DFT results

r²SCAN+rVV10 run on AcN (actinium nitride) [P63mc, #186], (11-20) surface plane finished: IP = 1.9 eV
r²SCAN+rVV10 run on A15 Nb3Bi finished: photon-energy span of the hyperbolic band = 0.00 eV, C*_ab = 3, CIE L* = 81, a* value = -2, b* value = 3, minimum plasma frequency over polarization directions = 2.23 eV
DFT-r2SCAN run on (111)-oriented Fe3AlSi2 surface [P4/mmm, #123], NSP calculation finished: work function Φ = 4.7 eV
optB86b-vdW run on (XeF2)(N2O4) [P-1, #2] finished: heat of formation = -0.5 eV/atom
DFT-r2SCAN run on Nb4CoSi [P4/mcc, #124] finished: phonon-limited resistivity at 300 K along the most conductive direction (r2SCAN, with any spin-orbit correction) = 80.01 μΩ-cm
DFT-r2SCAN run on Sc6CP2 [P21/c, #14] finished: heat of formation = -1.0 eV/atom
DFT-r2SCAN run on K2CdSnO4 [C2, #5] finished: calculated minimum direct band gap = 2.22 eV
DFT-r2SCAN run on Co3Ge [P63/mmc, #194] (remark: the magnetic order is undecided) finished: largest local moment = 1.56 μB, saturation magnetization = 1.13 T, absolute spin polarisation at the Fermi level = 49 %, min(E_non-FM) − E_FM = 2 meV per magnetic atom
r²SCAN+U run on Sr6Y3Cu8FeO22 [Pmm2, #25] finished: G-modulus = 59 GPa, Young's modulus of elasticity = 156 GPa
r²SCAN+rVV10 run on (112)-oriented Na7Cd5 surface [C2/m, #12] finished: work function Φ = 2.7 eV
r²SCAN+rVV10 run on Dion–Jacobson RbLaNb2O7 [Imma, #74] finished: mass density = 5.24 g/cm^3, formation energy ΔE_cp relative to the most competing phases = 9 meV/atom, E_coh = 6.64 eV/atom
DFT-r2SCAN run on anti-K2NiF4-type Ca4Bi2O finished: high-frequency dielectric constant ε_∞ = 8.69
r²SCAN+rVV10 run on YMnGe [Pnma] finished: largest local moment = 3.82 μB, saturation magnetization = 0.00 T, absolute spin polarisation at the Fermi level = 0.00 %, min(E_non-FM) − E_FM = -78 meV per magnetic atom
DFT-r2SCAN run on In6WO12 [R-3, #148] finished: mass density = 7.55 g/cm^3, formation energy ΔE_cp relative to the most competing phases = 7 meV/atom, E_coh = 4.91 eV/atom
DFT-r2SCAN run on As3Se2 [R-3m, #166] finished: ρ_el-ph (T = 300 K, lowest-resistivity direction) = 57.27 μΩ-cm
DFT-HSE06 run on Y2PtSe [Cmcm] finished: calculated band-gap energy = 0.0 eV
r²SCANh run on pseudowollastonite-type strontium germanate [C2/c, #15] finished: average volume per atom = 16 A^3/atom; vs lab value: volume 15.91 Å³/atom (293 K, diffraction)
DFT-HSE06 run on AgGa5S8 [P-42m] finished: average volume per atom = 22 A^3/atom
DFT-r2SCAN run on Y2Be2GeO7 [P-421m] finished: phononic thermal conductivity κ_ph parallel to the crystallographic a axis at 300 K from the BTE at the r2SCAN level = 4.97 W/m·K, phonon thermal conductivity along b at 300 K from r²SCAN Boltzmann transport calculations = 4.97 W/m·K, κ_L,c(300 K) from DFT (r2SCAN) + phonon BTE = 5.76 W/m·K, thermal-conductivity-weighted median phonon mean free path at 300 K from r2SCAN BTE calculations = 56.2 nm, lattice contribution to the thermal conductivity at 300 K (directional average, single isotope per element, r2SCAN + BTE) = 5.26 W/m·K, τ_4ph⁻¹/τ_tot⁻¹ for heat-carrying modes (r2SCAN-BTE, T = 300 K) = 6.2 %
Boltzmann equation in r²SCAN+rVV10 run on ordered InTe0.75Se0.25 [P2/c, #13] (remark: without scattering by electrons; metallic, and in good metals electrons carry most of the heat; the lattice part leaves out scattering by electrons, so may be too high) finished: lattice thermal conductivity anisotropy ratio κ_max/κ_min at 300 K (BTE, r2SCAN) = 1.13, minimum over directions of the lattice thermal conductivity κ_l at 300 K from r2SCAN Boltzmann transport = 1.28 W/m·K, average κ_lat (r2SCAN+vdW, 300 K) = 1.3 W/m·K
DD-RSH-CAM with spin-orbit coupling run on Ag2MgSiTe4 [I-42m, #121] finished: calculated DD-RSH-CAM minimum direct gap minus fundamental gap = 0.00 eV
Boltzmann equation in r²SCAN run on Al3AsSe3 [Cm, #8] finished: fractional contribution of intermode tunnelling to κ_ph at T = 300 K from the phonon Boltzmann equation in r2SCAN = 0.45 %, lattice thermal conductivity anisotropy ratio κ_max/κ_min at 300 K (BTE, r2SCAN) = 2.30, minimum over directions of the lattice thermal conductivity κ_l at 300 K from r2SCAN Boltzmann transport = 7.49 W/m·K, mean fractional phonon linewidth at T = 300 K from r²SCAN Boltzmann transport calculations = 0.68 %, r2SCAN BTE lattice thermal conductivity at 300 K, averaged over x, y and z = 11.47 W/m·K, average lattice thermal conductivity at 300 K for a grain size of 20 nm (r2SCAN) = 3.19 W/m·K
DFT-r2SCAN run on Bi6WO12 [R-3, #148] finished: G-modulus = 28 GPa, Young's modulus of elasticity = 74 GPa
r²SCAN, from the optical spectrum run on UNiGe [Pnma] finished: ω_p,intra = 0.90 eV
DFT-r2SCAN run on (01-12)-oriented MgZr(BO3)2 surface [R-3, #148] finished: IP = 8.0 eV
r²SCAN+rVV10 run on Mg6Se5S [C2/m, #12] finished: heat of formation = -1.5 eV/atom
G0W0 with spin-orbit coupling run on Tl2TeI6 [P21/c, #14] finished: calculated band-gap energy = 2.2 eV; vs lab value: optical gap 1.47 eV (optical)
DFT-r2SCAN run on Ta3Cr8Al [P3m1], (10-13) surface, no spin finished: surface energy = 3.3 J m⁻²
DFT-r2SCAN run on Ac5Pt2O12 [C2/m, #12] finished: mass density = 8.92 g/cm^3, formation energy ΔE_cp relative to the most competing phases = -10 meV/atom, E_coh = 5.99 eV/atom
HSEsol run on Pb2TeBr2 [Pnma, #62] finished: net magnetization = 0.0 μB/atom
DFT-HSE06 run on Cu2ZnGeTeS3 [Cm, #8] finished: HSE06 minimum same-k energy spacing from the lowest conduction band to the next near the conduction band minimum (up to 5 eV) = 1.22 eV
DFT-r2SCAN run on Mg2HgTe3 [Cc, #9] finished: ε_∞ (r2SCAN) = 6.59